Computed values

half-Heusler TiCoSb (space group F-43m) by BLYP => effective isotropic shear modulus μ 64.7 GPa, orientation-averaged Young's modulus 165 GPa, isotropic Poisson's ratio 0.277, C11 224 GPa, C12 73.3 GPa, C13 73.3 GPa [measured: Young's modulus = 196 GPa (half-Heusler, polycrystal, PEM)]
iron carbide (Fe7C3) (space group Pnma) by PBE0 (remark: it relaxed far from the starting structure; in its own antiferromagnetic order) => magnetic moment 0.00 Bohr magnetons per atom
cesium silver titanium sulfide (Cs2Ag2TiS4) (space group P42/mcm) by SCAN => volume 27.7 Å3/atom [measured: volume = 27.35 Å³/atom (153 K, diffraction)]
orthorhombic osmium diboride by revPBE+D3 => lattice constant a 2.849 angstrom, lattice constant b 4.646 angstrom, lattice parameter c 4.060 angstrom [measured: a = 4.673, b = 2.87, c = 4.079 Å (orthorhombic OsB2 type, single crystal, 100 K, Pmmn setting, single-crystal XRD, on the paper's own axes)]